r2SCAN50 run on K4NiPdSe4 (space group C2/m) finished: calculated smallest direct gap = 4.866 eV
QSGW run on AgNCO (space group R3m) finished: calculated smallest direct gap = 5.046 eV
HSE06@PBE run on Mg6SSe2Te3 (space group Pm) finished: calculated smallest direct gap = 2.771 eV
HLE17 run on Sn4Hg2S3Te3 (space group Pm), at a pressure of 3 GPa finished: calculated smallest direct gap = 1.028 eV
HSE06+D3(BJ) run on In2B4N3As3 (space group Amm2) finished: calculated smallest direct gap = 0.804 eV
B3PW91 run on CsSbSeTe (space group R3m) finished: calculated smallest direct gap = 2.274 eV
GW (G0W0 from r2SCAN) run on Bi6S2Te7 (space group C2/m), ε_biax = -3% in the (100) plane finished: calculated smallest direct gap = 0.951 eV
SCAN+rVV10 run on GaSeF (space group C2/m) finished: calculated smallest direct gap = 2.427 eV
HSE06 run on K2Sc2As2O (space group I4/mmm) finished: calculated smallest direct gap = 0.735 eV
HSE06 run on ZnTiBr6 (space group R-3) finished: calculated smallest direct gap = 2.286 eV
r2SCAN50 run on SbSe2 (space group C2/m), ε_biax = +1% in the (001) plane finished: calculated smallest direct gap = 3.405 eV
evGW@r2SCAN run on HgI2 (space group R-3m) finished: calculated smallest direct gap = 2.356 eV [measured: HgI2 (tetragonal, P42/nmc): band gap = 2.13 eV (300 K, direct)]
DD-r2SCANH run on Xe (space group P6_3/mmc), at a pressure of 2 GPa finished: calculated smallest direct gap = 9.411 eV [measured: Xe (Fm-3m) at ambient pressure: band gap = 9.3 eV (exciton series limit in absorption and reflection)]
GW (G0W0 from PBE) run on C6H6BFO2 (space group P21/c), +2% biaxial strain in the (010) plane finished: calculated smallest direct gap = 6.455 eV
PBE0 run on Ti4Te3SeH4I4 (space group R3m) finished: calculated smallest direct gap = 2.635 eV
HSE06 run on Cd2AlIn3S8 (space group R-3m) finished: calculated smallest direct gap = 2.546 eV